In$_{7}$As$_{5}$S$_{3}$ in No. 8 by r2SCAN+rVV10 -> modulus of elasticity in shear 23 GPa, tensile modulus 60 GPa
ThTe$_{2}$O$_{6}$ in No. 60 by r2SCAN+rVV10 -> modulus of elasticity in shear 41 GPa, tensile modulus 104 GPa
Ba$_{3}$PdO$_{4}$ in No. 47 by HSE06 -> calculated VBM–CBM gap 1.70 eV
Cr3Al2Ge4 in Pmmn, (211) surface by r2SCAN -> workfunction 4.39 eV
YGeTe3 in Cmc21, temperature: 900, bands: hse06, carriers: holes, doping: 19 by phonons at Γ and the response to a field (r2SCAN+rVV10) -> static dielectric constant used in AMSET 11.9, effective polar optical phonon energy 22 meV
NdTaO4 in P2/c by r2SCAN+rVV10 -> crystal density 8.21 g/cm³, formation energy ΔE$_{cp}$ relative to the most competing phases -69 meV atom⁻¹
CaYP2 in R-3m by r2SCAN, from the optical spectrum -> free-carrier plasma energy 3.40 eV
Be$_{3}$TeSe$_{2}$ in No. 9 by r2SCAN+rVV10 -> crystal density 4.61 g/cm³, formation energy ΔE$_{cp}$ relative to the most competing phases 28 meV atom⁻¹, E$_{coh}$ 4.02 eV atom⁻¹
Ti$_{2}$MoZn in No. 123 by r2SCAN -> formation energy from the elements -0.22 eV atom⁻¹
In2GaS4 in Fd-3m, spin-orbit: if heavy by r2SCAN -> r2SCAN logarithmically averaged phonon energy ħω_log, with the spin-orbit coupling correction if any 14.9 meV, intrinsic London penetration depth from r²SCAN, with any correction for spin-orbit coupling 67 nm, r2SCAN superconducting coherence length in the clean limit, including any spin-orbit correction 120 nm, superconducting gap variation across the Fermi surface (r2SCAN, SOC-corrected where applicable) 27 %, electron–phonon coupling constant times mean square phonon energy (r2SCAN, including any spin–orbit correction) 321 meV²
MoTc$_{2}$Si in No. 123 by r2SCAN -> intrinsic resistivity at 300 K 25.5 μΩ cm
CrZrV$_{2}$O$_{6}$ in No. 146 by r2SCAN, Reuss's bound at 300 K -> B$_{R}$ (300 K, r2SCAN) 198.4 GPa
GaAl$_{2}$C in No. 164 by r2SCAN, from the Fermi surface -> mean plasma energy ħω_p 5.18 eV
NaBaTaNbO$_{5}$N in No. 99 by DD-r2SCANH with spin-orbit coupling -> calculated VBM–CBM gap 2.77 eV
RbCa2Y3In2Te8 in C2/m by HSE06 -> calculated direct gap E$_{g}$^dir 1.45 eV
wurtzite AlAs in P63mc, (21-30) surface by r2SCAN -> γ$_{surf}$ 0.79 J/m²
K6AlVO6 in Cm by r2SCAN+U -> crystal density 2.75 g/cm³, formation energy ΔE$_{cp}$ relative to the most competing phases 91 meV atom⁻¹
TaWB$_{2}$ in No. 38, spin-orbit: if heavy by Eliashberg theory (on r2SCAN's linear response, with PBEsol's spin-orbit correction) -> r2SCAN superconducting coherence length in the clean limit, including any spin-orbit correction 210 nm, superconducting gap variation across the Fermi surface (r2SCAN, SOC-corrected where applicable) 25 %, electron–phonon coupling constant times mean square phonon energy (r2SCAN, including any spin–orbit correction) 855 meV²
Pb3MoO6 in Pnma by HSE06 -> formation energy from the elements -1.48 eV atom⁻¹
LiMnF$_{3}$ in No. 161 by r2SCAN+U with spin-orbit coupling -> canting-induced net magnetic moment per magnetic atom 0.017 μ_B, canting angle 0.19 degrees
MgCu$_{2}$Sn in No. 225 by r2SCAN -> spectral bandwidth of optical hyperbolicity 0.00 eV, chroma C* 3, L* value 89, a* (+ red, − green) -3, b* value -1, minimum ħω_p over polarizations 5.84 eV
PdHfO4 in Cmmm by r2SCAN -> net spin moment 0.00 μB per atom
tantalum carbide in No. 194 by vdW-DF-cx -> mean atomic volume 11.1 A^3/atom [measured: TaC (Fm-3m): volume = 11.04 Å³/atom (diffraction)]
Mn$_{2}$GeO$_{6}$ in No. 12, (20$\bar{1}$) surface plane by r2SCAN -> γ$_{surf}$ 0.43 J/m²